First-principles data

| crystal | symmetry | case | functional | remark | result | measured |
|---|---|---|---|---|---|---|
| TiGa | Pnma | - | LDA | - | E_form -0.50 eV atom⁻¹ | - |
| Sr2OIBr | Ima2 | - | r2SCAN+D3(BJ) | doubtful | hole eff. mass (directional harmonic avg.) 1.372 m_e | - |
| ZrZnAl2 | Cmmm | - | PBEsol | - | electronic DOS in a window of about ±0.4 eV centered on the Fermi energy 0.266 states/eV per atom; maximum phonon frequency at Γ (simulation cell) 349.4 cm^-1 | - |
| ordered Ba0.5Ca0.5N2 | C2 | -3% biaxial strain in the (001) plane | r²SCAN | - | longest Ca–X distance (X = first-shell neighbor) 2.768 Å; strain component in the direction normal to (001) 2.901 % | - |
| Ba2CaO3 | Immm | - | HSE06 | - | calculated minimum direct band gap 3.495 eV | - |
| LaNiAgGa | R3m | on the lattice of LaNiCuGa | r²SCAN | - | electronic DOS in a window of about ±0.2 eV centered on the Fermi energy 0.662 states/eV per atom; average Fermi velocity 3.992 10⁵ m/s | - |
| Y6WO12 | R-3 | - | PBEsol | - | maximum phonon frequency at Γ (simulation cell) 782.3 cm^-1 | - |
| RuPt2 | I4/mmm | - | PBEsol | - | 300 K lattice-scattering resistivity in the basal plane 8.630 μΩ-cm; ρph(300 K) along c 12.80 μΩ-cm; total EPC strength λ 0.438; electronic mean free path at T = 300 K 5.430 nm | - |
| BeZn4Se3Te2 | Imm2 | -1.5% uniaxial strain along [010] | PET-OMat-S (machine-learned potential) | - | volume per atom 24.4 Å^3/atom | - |
| BaAuNiAs2 | I-4m2 | - | SevenNet-0 (machine-learned potential) | doubtful: it relaxed to a cell whose proportions differ from the given one's by over 8% | E_form -0.55 eV atom⁻¹ | - |
| KLi2As | R3m | - | BLYP | - | electron band mass 0.17 m_e | - |
| ordered Ba0.5Sr0.5TaO3 | P4/mmm | - | PBEsol | - | stiffness matrix element C33 400.3 GPa; stiffness matrix element C44 64.48 GPa; VRH Poisson's ratio 0.298; polycrystalline longitudinal sound velocity 6.114 km/s; transverse sound velocity vt of the polycrystalline aggregate 3.282 km/s; Debye characteristic temperature from elastic data 461.4 K | - |
| TiIr2In | I4/mmm | - | r²SCAN | - | volume per atom 15.7 Å^3/atom | - |
| MgCd3SeTe3 | R3m | - | PBE0 | - | calculated band gap 2.32 eV | - |
| ZB indium monophosphide | - | - | PET-OMAD-S (machine-learned potential) | - | Vickers hardness (empirical model) 4.773 GPa; polycrystalline longitudinal sound velocity 4.709 km/s; transverse sound velocity vt of the polycrystalline aggregate 2.576 km/s; Debye characteristic temperature from elastic data 290.9 K | microindentation hardness 4.1 GPa, longitudinal speed of sound 5.13 km/s (zincblende, 300 K), transverse speed of sound 3.103 km/s (zincblende, 300 K, one of two shear modes), Debye temperature 425 K (quoted as acoustic-phonon Debye temperature, approximate) |
| Al3BP3As | Pmm2 | - | PET-OMat-S (machine-learned potential) | - | E_form -0.35 eV atom⁻¹ | - |
| rock salt silver monoiodide | - | - | LDA | - | volume per atom 25.9 Å^3/atom | AgI (P6mm): volume 34.45 Å³/atom (diffraction) |
| B2NP | P-4m2 | -1.5% biaxial strain in the (110) plane | PET-OMat-S (machine-learned potential) | - | lowest zone-centre optic mode frequency (negative when imaginary) 263.7 cm^-1 | - |
| CaGaAlSe2S2 | P21 | +0.8% biaxial strain in the (010) plane | SevenNet-0 (machine-learned potential) | - | volume per atom 25.5 Å^3/atom | - |
| BaLaPd2P2 | P-3m1 | at 3 GPa | WC | - | electronic DOS in a window of about ±0.2 eV centered on the Fermi energy 0.263 states/eV per atom | - |
| CsAgC2 | P4/mmm | - | PBEsol | - | calculated band gap 2.23 eV | - |
| PtZnAgSb | F-43m | - | HSE06 | - | E_form -0.03 eV atom⁻¹ | - |
| BeCdSn2SbAs3 | Cm | -2.4% biaxial strain in the (001) plane | HISS | - | calculated minimum direct band gap 0.757 eV; energy relative to the unstrained structure 10.01 meV atom⁻¹; direction-averaged in-plane stress σip (positive for tension) -2.633 GPa | - |
| MgLuZn | P-62m | - | r²SCAN | - | E_form -0.27 eV atom⁻¹ | - |
| Mg2NiO3 | Immm | -0.5% uniaxial strain along [100] | r2SCAN+rVV10 | - | largest on-site spin moment 1.634 Bohr magnetons; energy relative to the unstrained structure 0.230 meV atom⁻¹; uniaxial stress σ (positive in tension) -1.617 GPa | - |
| Zn2Hg4Se3S3 | P1 | - | r²SCAN | - | theoretical density 6.944 g/cc; mean nearest-neighbour distance 2.444 Å; a 6.755 Å; lattice parameter b 7.178 Å; lattice parameter c 7.189 Å; Zn-site bond length averaged over the 4 nearest neighbours 2.385 Å | - |
| CsBi2F7 | Cmmm | - | PBEsol | - | volume per atom 19.5 Å^3/atom | - |
| MgSiS3 | R-3 | - | r²SCAN | - | average electronic part of the relative permittivity 6.488; polarization-averaged long-wavelength refractive index 2.547 | - |
| Ba2Rh2Zn | R-3m | -2.4% biaxial strain in the (0001) plane | PBEsol | doubtful: the cells may differ in a second way, such as a distortion that only some of them made, so their differences needn't come from the stated change; without LO-TO splitting | highest Γ-point phonon frequency 227 cm^-1 | - |
| AcZn2PN4 | I-42m | +2.25% biaxial strain in the (100) plane | PBEsol | - | low-frequency dielectric constant 17.9 | - |
| RbKAuAs | P21/m | - | PBEsol | doubtful | hole eff. mass (directional harmonic avg.) 1.488 m_e | - |
| Sc2MnCo2Sn | P-3m1 | - | MACE-MPA-0 (machine-learned potential) | - | lowest zone-centre optic mode frequency (negative when imaginary) 110.0 cm^-1 | - |